First-principles data

| crystal | symmetry | system | method | remark | calculated energy band gap [eV] | experimental value |
|---|---|---|---|---|---|---|
| cubic AgBaPt4 | F-43m | - | GGA-PBEsol | - | 0.00 | - |
| Fe2Co2Cu5Au3 | Cm | -0.5% biaxial strain in the (001) plane | HSE12s | - | 0.00 | - |
| cubic AlPt3 | Pm-3m | (111) plane strained biaxially by +2% | optB88-vdW | - | 0.00 | - |
| monoclinic Nb2PdSe6 | C2/m | (100) in-plane biaxial strain of -1.5%, no out-of-plane cell relaxation | HSE06+D3(BJ) | - | 0.00 | - |
| B8 MgTe | - | (0001) plane strained biaxially by +4.5% | HSE06 | - | 1.18 | unstrained MgTe (zincblende, F-43m): band gap 3.4 eV (direct, low temperature) |
| CsRb3Gd4Se8 | R-3m | - | HSE12 | - | 2.76 | - |
| cubic Al2NiRh | Fm-3m | - | HSE06 | - | 0.00 | - |
| tetragonal CuPt2Ta | P4/mmm | - | HSE06 | - | 0.00 | - |
| rhombohedral CdLaPS | R-3m | shear strain of +3.6% between the [0001] and [1-100] directions | HSE06 | - | 1.15 | - |
| hexagonal Ga3Mg3Ni2Pd | P-6 | uniaxial strain ε = +1% along [11-20] | optPBE-vdW | doubtful: it relaxed to a cell whose proportions differ from the given one's by over 8% | 0.00 | - |
| CuAu-ordered GaInP2 | - | - | HSE03 | - | 1.61 | GaInP2 (alloy, F-43m): band gap 1.9 eV (295 K) |
| orthorhombic Al2Ru | Fddd | (001) plane strained biaxially by +2% | r²SCAN | - | 0.28 | unstrained Al2Ru (Fddd): band gap 0.3 eV (polycrystal, 95% dense, Arrhenius fit of resistivity above 500 K) |
| NaMgBiI6 | P312 | - | WC | - | 2.58 | - |
| Sc6BC | P2/m | +1.6% biaxial strain in the (001) plane | LDA | - | 0.00 | - |
| monoclinic Al2N4SnZn | Pm | 46% unlike-species pairs, Pm ordering | DD-r2SCANH | - | 2.68 | - |
| orthorhombic CuIr2Zr3 | Cmmm | ε = -4.5% along [001], all other strain components zero | r²SCAN | - | 0.00 | - |
| Se8Sn3Zr | - | 2D slab | v2-sregTM | - | 0.16 | - |
| C5H7N11O6 | P-1 | at 1 GPa | DD-r2SCANH | - | 4.36 | - |
| triclinic SeTe | P1 | uniaxial strain ε = +0.5% along [100] | revPBE0 | doubtful: the step to a band edge, which was taken from another method's bands, may not hold here | 1.84 | unstrained Se0.5Te0.5 (alloy, P3121): optical gap 0.75 eV (approximate, nominal composition, optical absorption) |
| orthorhombic AgCaSb | Pnma | (001) in-plane biaxial strain of +1.5%, no out-of-plane cell relaxation | ωB97X | - | 4.32 | - |
| Hg4Zn2S3Te3 | P3m1 | at 1.5 GPa | WC | - | 0.00 | - |
| rhombohedral Ba2BiBr | R-3m | (0001) plane strained biaxially by -3% | GLLB-SC | - | 1.88 | - |
| tetragonal NbO2 | I41/amd | - | HSE06 | - | 0.00 | NbO2 (I41/a): band gap 0.88 eV |
| trigonal GePbSi | P-3m1 | (0001) plane strained biaxially by +2.4% | LDA | - | 0.00 | - |